Simulation summary

formula, symmetry, system, functional, remark, result, experiment
Ag2MoBr6, "R-3, no. 148", -, BEEF-vdW, -, electronic density of states near the Fermi level (within about 0.2 eV) 0.547 states/eV per atom; DOS spin polarization near E_F 98.74 %; largest atomic spin magnetic moment 1.932 μ_B, -
Ba2LaTaO6, "P21/c, no. 14", (010) plane strained biaxially by +1.2%, DFT (r2SCAN), -, strain energy E_s 3.004 meV atom⁻¹; half-trace of the in-plane stress tensor (compression negative) 2.633 GPa, -
Ga2Al4Sb5P, "P3m1, no. 156", -, hybrid DFT (HSE06), -, calculated direct band gap 0.628 eV; median photon energy hν for optical transitions 4.213 eV, -
orthorhombic SiS2, "Ibam, no. 72", -4.5% biaxial (010) strain at constant perpendicular cell length, r²SCAN+D3(BJ), -, calculated band gap 2.94 eV, -
AlGa2N3, "Cmc21, no. 36", [001] axis strained uniaxially by -1.5%, DFT-PBEsol, -, lattice parameter a 9.500 Å; b lattice parameter 5.483 Å; c-axis length 5.050 Å; theoretical density 5.264 g/cc; average distance from each atom to its closest neighbor 1.904 Å; minimum first-shell distance around N 1.885 Å, -
elpasolite Cs2NaYBr6, "Fm-3m, no. 225", (001) plane strained biaxially by +1.6%, BLYP, doubtful, effective mass of electrons 1.76 m_e, -
MoN, Pnma, -, DFT (LDA), -, calculated band gap 0.00 eV, "MoN (phase not stated): band gap = 0 eV (a metal, no gap)"
A15 V3Ge, "Pm-3n, no. 223", -, DFT-PBEsol, -, electronic density of states near the Fermi level (within about 0.2 eV) 1.554 states/eV per atom, -
CdMg5Te6, P3m1, -, HSEsol, -, calculated direct band gap 2.542 eV, -
Ir4Zn3Sn, I4/mmm, -, DFT (LDA), -, volume per atom 13.9 Å^3/atom, -
TaNi7, "P-6m2, no. 187", -, DFT-PBEsol, -, modulus of rigidity (Hill average) 89.36 GPa; Young's modulus (Voigt–Reuss–Hill average) 238.1 GPa; elastic stiffness constant C11 367.7 GPa; elastic stiffness constant C12 186.3 GPa; elastic stiffness constant C13 151.0 GPa; elastic stiffness constant C33 415.9 GPa, -
BaCu2O2, "I41/amd, no. 141", (110) plane strained biaxially by +1.5%, DFT (LDA), -, volume per atom 15.6 Å^3/atom, unstrained BaCu2O2 (I41/amd): volume = 16.48 Å³/atom (diffraction)
BaPdCl6, "R-3m, no. 166", -, r²SCAN+D3(BJ), doubtful, effective mass of electrons 0.48 m_e, -
Mn2SeTe, "Pmmn, no. 59", (001) plane strained biaxially by +3%, DFT (r2SCAN), not the ground state, total magnetic moment per atom 2.50 μB/atom, -
K2HfCu2S4, "C2/m, no. 12", -, PET-OMat-S (machine-learned potential), without LO-TO splitting, top zone-centre optical mode 313 cm⁻¹, -
Hf3TiC2S2, P-3m1, P-3m1 order with 5% unlike pairs, PET-MAD-S 1.6 (machine-learned potential), -, ΔE relative to the P3m1 configuration 3.250 meV atom⁻¹, -
TiIn7, "Fm-3m, no. 225", -, HSEsol, -, volume per atom 22.7 Å^3/atom, -
CuRhF6, "P-3, no. 147", -, hybrid DFT (HSE06), doubtful, total magnetic moment per atom 0.08 μB/atom, -
Ta4Ru, I4/m, -, PET-OMat-S (machine-learned potential), without LO-TO splitting, top zone-centre optical mode 192 cm⁻¹, -
LaY3Ag4O4, "I4mm, no. 107", (100) plane strained biaxially by -2%, AM05, -, electronic density of states near the Fermi level (within about 0.4 eV) 0.225 states/eV per atom, -
87R-SiC, -, (0001) plane strained biaxially by +0.8%, DFT (LDA), -, calculated direct band gap 3.048 eV, "unstrained SiC (3C, F-43m): smallest direct gap = 6.0 eV (298 K)"
As2Sb2Te3, R-3m, -, rVV10, -, formation energy -0.02 eV atom⁻¹, -
α-tetrathiafulvalene (C6H4S4), "P21/c, no. 14", -, r²SCAN+D3(BJ), -, volume per atom 13.6 Å^3/atom, "volume = 14.38 Å³/atom (290 K, diffraction)"
Pb2Zn2S3Te, "Amm2, no. 38", external pressure of 1 GPa, vdW-DF-cx, -, volume per atom 26.8 Å^3/atom, -